Simulation summary

Within HSE06, hafnium germanate (HfGeO4) [R-3m, No. 166] (in the HfZrO4 lattice) is found to have a calculated electronic band gap of 2.02 eV.

Within PBEsol, NiVAs2 [Pmn21, No. 31] (under uniaxial strain of -0.8% in the [100] direction) is found to have a V/N of 14.3 A^3/atom.

Rb4PtPdF12 [R-3m] (on the lattice of Cs4PtPdF12) was studied in PBEsol, where its calculated lowest direct bandgap equals 1.622 eV.

W3NbC4 [P4/mmm, No. 123] was studied in PBEsol, where its D(E) averaged from about 0.2 eV below to about 0.2 eV above E_F equals 0.491 states/eV per atom.

SrAl2HfO6 [P4/mmm] was studied in GW (G0W0 from PBE), where its calculated lowest direct bandgap equals 4.391 eV.

Within PBE+D3(BJ), CuSe [P4/nmm] (-2.25% uniaxial strain along [100]) is found to have a lowest ω_opt(Γ) (< 0 if imaginary) of 114.2 cm^-1.

wurtzite cadmium(II) selenide [P63mc, No. 186] was studied in GW (G0W0 from PBE), where its calculated electronic band gap equals 1.28 eV. As measured, CdSe (P63mc) has a band gap of 1.8 eV (295 K).

Y5LuTa2O14 [C2/m, No. 12] was studied in HSE06@PBE, where its calculated lowest direct bandgap equals 5.300 eV.

Within PBEsol, stannous sulfide (SnS) [Pnma, No. 62] (biaxial ε_∥ = +1.5%, (100) plane) is found to have a calculated electronic band gap of 0.81 eV. As measured, unstrained SnS (orthorhombic layered, Pnma) has a band gap of 1.15 eV (80 K, optical absorption).

Cd4Hg2SSe5 [P3m1, No. 156] was studied in PBE (remark: without LO-TO splitting), where its highest phonon wavenumber at q = 0 (without LO–TO splitting) equals 243 cm^-1.

Within GW (G0W0 from PBE), B3As2Sb [P3m1, No. 156] is found to have a calculated lowest direct bandgap of 2.258 eV.

Within PBE, MnP-type vanadium monoarsenide (+3% biaxial strain in (010), no Poisson relaxation) is found to have an average nearest-neighbor distance of 2.475 Å, a minimum first-shell coordination distance d_min of V of 2.475 Å and a distance from vanadium to the furthest atom in its first coordination sphere of 3.141 Å.

Within PBEsol, In3GaN3As [P3m1] is found to have a calculated electronic band gap of 0.00 eV.

Sr2TiZrO6 [I4/m, No. 87] was studied in rigid-ion Morse (force field), where its V/N equals 13.1 A^3/atom.

Within SevenNet-l3i5 (machine-learned potential), antiperovskite Ti3TlN is found to have an E_form of -0.81 eV atom⁻¹.

FePdNi2 [Pmm2, No. 25] was studied in PBEsol, where its V/N equals 11.8 A^3/atom.

rock-salt indium mononitride was studied in r2SCAN, where its V/N equals 12.7 A^3/atom. In the lab, InN (P63mc) shows a volume of 15.39 Å³/atom (diffraction).

Within rev-vdW-DF2, W3MoSe6Te2 [P3m1, No. 156] (biaxial ε_∥ = +0.75%, (0001) plane) is found to have an electron effective mass m* of 0.56 m_0.

FeNi6Al [P4/mmm] was studied in r²SCAN+rVV10 (remark: doubtful: it includes the strain energy of another functional's geometry), where its E_form equals -0.27 eV atom⁻¹.

NaInB2C2 [P-3m1, No. 164] (under an applied pressure of 1.5 GPa) was studied in PET-OMat-S (machine-learned potential), where its V/N equals 11.0 A^3/atom.

MoSiC2 [P63mc, No. 186] (P3m1-ordered, unlike-pair fraction 50%) was studied in PET-MAD-S 1.6 (machine-learned potential), where its V/N equals 11.5 A^3/atom.

Ti3V2CN4 [R3m] was studied in PBEsol, where its D(E) averaged from about 0.2 eV below to about 0.2 eV above E_F equals 0.488 states/eV per atom.

tetragonal caesium superoxide [I4/mmm, No. 139] was studied in r2SCAN (remark: without LO-TO splitting), where its highest phonon wavenumber at q = 0 (without LO–TO splitting) equals 1208 cm^-1. As measured, CsO2 (I4/mmm) has a highest zone-centre phonon of 1137 cm⁻¹ (300 K, Raman).

Hf4S5Te3 [Pm] (+3% uniaxial strain along [010]) was studied in PBE+D3(BJ), where its V/N equals 25.1 A^3/atom.

Within GFN1-xTB (tight binding), carbon (C) [R-3, No. 148] (remark: without LO-TO splitting) is found to have a highest phonon wavenumber at q = 0 (without LO–TO splitting) of 1284 cm^-1. As measured, C (diamond, Fd-3m) has a highest zone-centre phonon of 1332 cm⁻¹ (single crystal, Raman).

Within LDA, TiMo2ReS8 [P3m1, No. 156] (in the ZrMo2ReS8 lattice) is found to have a magnetic moment of 0.00 μB/atom.

Within rSCAN, calcium bromide chloride (CaBrCl) [P2/m, No. 10] (biaxial ε_∥ = +2.4%, (001) plane) is found to have a hole effective mass m_h* harmonically averaged over directions of 1.408 m_0.

GdCo3B2 [P6/mmm] (-3% uniaxial strain along [0001]) was studied in PBEsol, where its average lateral strain equals 1.006 %.

rock-salt strontium monotelluride [Fm-3m, No. 225] was studied in PBE, where its a-axis length equals 6.725 Å, its ρ_calc equals 4.701 g/cm^3 and its average nearest-neighbor distance equals 3.362 Å. In the lab, it shows a = 6.65 Å (rock salt) and a density of 4.83 g/cm³ (rock-salt).

Within r2SCAN, InGaNSb [Pmc21, No. 26] (under uniaxial strain of +2% in the [001] direction) is found to have a V/N of 21.4 A^3/atom.

Within PBEsol, Fe6PtCo [P4/mmm, No. 123] (biaxial ε_∥ = -3%, (110) plane) (remark: doubtful) is found to have a ΔE vs. the undeformed cell of 16.04 meV per atom.

cubic barium metatitanate (biaxial ε_∥ = -2%, (111) plane) was studied in PET-MAD-S 1.6 (machine-learned potential), where its V/N equals 12.4 A^3/atom. When unstrained BaTiO3 (Pm-3m) is measured, the volume is 13.14 Å³/atom (298 K, diffraction).